DFT results

HSE06, corrected for spin-orbit coupling gives demicheleite-(Cl) (BiSCl) (remark: it relaxed far from the starting structure) a computed band gap E_g of 1.95 eV. Experiment gives it a band gap of 1.9 eV (powder). OFR2 gives CuSe3Br (No. 53) a computed band gap E_g of 1.01 eV. Experiment gives CuSe3Br (phase not stated) an optical gap of 2.0 eV (single crystal, 298 K, approximate value, spectral reflectance). an optimally tuned hybrid with spin-orbit coupling predicts that rhombohedral BiI3 (lattice parameters and atomic positions from r2SCAN+rVV10) has a computed band gap E_g of 2.25 eV. In experiments on BiI3 (R-3), the optical gap is 1.81 eV (298 K, absorption edge, 200 um thick, optical transmission). HSE06+D3 predicts that Hg3Cs2S4 (No. 72) has a computed band gap E_g of 2.91 eV. As measured, it has a band gap of 2.8 eV. r²SCAN0 predicts that In2Li2SiS6 (No. 9) (geometry optimized with r2SCAN) has a computed band gap E_g of 4.22 eV. Experiment gives it a band gap of 3.61 eV (powder). r²SCAN0 predicts that Ti4BaO9 (No. 59) has a computed band gap E_g of 5.59 eV. As measured, it has a band gap of 3.7 eV. HSE06 gives BiTeCl (P63mc) a computed band gap E_g of 2.06 eV. Experiment gives it a band gap of 0.77 eV (an absorption edge that doping may raise slightly, at 5 K, by infrared transmission, on thin flakes). r²SCAN0 gives cubic TiBaO3 a computed band gap E_g of 4.32 eV. Measurements on TiBaO3 (Pm-3m) find a band gap of 3.41 eV (thermal gap from high-temperature equilibrium conductivity (above 600 C), conductivity minimum vs PO2). B3LYP gives CuBaTeF (No. 129) a computed band gap E_g of 2.53 eV. In the lab, it shows a band gap of 2.3 eV (298 K, bulk sample). r²SCANh gives seligmannite CuPbAsS3 (geometry optimized with r2SCAN) a computed band gap E_g of 1.64 eV. Measurements on it find a band gap of 1.33 eV (295 K). G0W0 from r²SCAN gives SrLiBO3 (No. 14) (geometry optimized with r2SCAN) a computed band gap E_g of 7.53 eV. When SrLiBO3 (P21/c) is measured, the optical gap is 5.81 eV (powder, sol-gel phosphor host, Gd-doped samples studied, diffuse reflectance). HSE06 predicts that wulfenite (MoPbO4) has a computed band gap E_g of 3.98 eV. r²SCAN0 predicts that Ca3Cr2Si3O12 (Ia-3d) has a computed band gap E_g of 6.99 eV. r²SCAN+D3 predicts that BaZnP2O7 (P-1) has a computed band gap E_g of 5.33 eV. r²SCAN0 predicts that Hg7InS6Cl5 (P-1) has a computed band gap E_g of 3.48 eV. As measured, Hg7InS6Cl5 (triclinic) has a band gap of 2.54 eV. HSEsol gives Bi3FeMo2O12 (C2/c) a computed band gap E_g of 3.54 eV. HSE06 gives chalcopyrite SnCdP2 (lattice parameters and atomic positions from r2SCAN+rVV10) a computed band gap E_g of 1.19 eV. Experimentally, it has a band gap of 1.23 eV (77 K, direct, A transition, photoluminescence). vdW-DF-cx gives SrAl2O4 (P21) a computed band gap E_g of 4.31 eV. Measurements on it find a band gap of 6.5 eV. LAK predicts that ferrosilite (FeSiO3) (No. 61) has a computed band gap E_g of 1.14 eV. evGW0 predicts that sillenite-type Bi12GeO20 (geometry optimized with r2SCAN) has a computed band gap E_g of 3.92 eV. Measurements on it find an optical gap of 3.0 eV (approximate absorption edge). DD-RSH-CAM with spin-orbit coupling gives Rb4GeP4S12 (No. 15) (lattice parameters and atomic positions from r2SCAN+rVV10) a computed band gap E_g of 4.27 eV. As measured, Rb4GeP4S12 (monoclinic) has a band gap of 3.0 eV. HSE06 predicts that tetragonal AuCsBr3 perovskite has a computed band gap E_g of 1.58 eV. Experimentally, it has an optical gap of 1.6 eV (distorted perovskite, optical reflectivity). PBE0 predicts that PbO (No. 129) has a computed band gap E_g of 3.22 eV. In experiments on it, the band gap is 1.9 eV (tetragonal alpha-PbO, optical measurement). HSE06 predicts that wüstite (FeO) (DFT+U geometry obtained with the r2SCAN functional) has a computed band gap E_g of 2.22 eV.